{"formula": "Fe5Al6", "sg": "Immm", "case": "(114) facet", "xc": "r2SCAN meta-GGA", "E_vac − EF [eV]": 4.34}
{"formula": "K2Ba6CuTa3Nb6O30", "sg": "P2/m", "xc": "r2SCAN meta-GGA", "magnetic moment per atom [Bohr magnetons per atom]": 0.00}
{"formula": "ordered ScAs0.5P0.5", "sg": "P63/mmc", "xc": "r2SCAN meta-GGA", "shear elastic modulus [GPa]": 65, "modulus of elasticity in tension [GPa]": 160}
{"formula": "BiFeO3 (bismuth ferrite)", "sg": "R-3", "xc": "r2SCAN+U+rVV10", "computed direct gap Eg^dir [eV]": 2.36}
{"formula": "Mn2B (dimanganese boride)", "sg": "Cmcm", "lab value": "Mn2B (I4/mcm): volume 9.29 Å³/atom (diffraction)", "xc": "r2SCAN meta-GGA", "mean atomic volume [Å³/atom]": 10.1}
{"formula": "ZrSnO4", "sg": "Cmmm", "xc": "r2SCAN meta-GGA", "computed electronic band gap [eV]": 2.84}
{"formula": "Cs2Cu3Se4", "sg": "Fmmm", "xc": "r2SCAN meta-GGA", "ΔHf [eV atom⁻¹]": -0.59}
{"formula": "Zr2MoAl3", "sg": "P63/mmc", "case": "compare: mixture", "xc": "DFT-LDA", "volume in the local-density approximation [Å³/atom]": 17.16, "energy of formation ΔEf (DFT-LDA) [eV atom⁻¹]": -0.397, "LDA max. site moment [Bohr magnetons]": 0.00}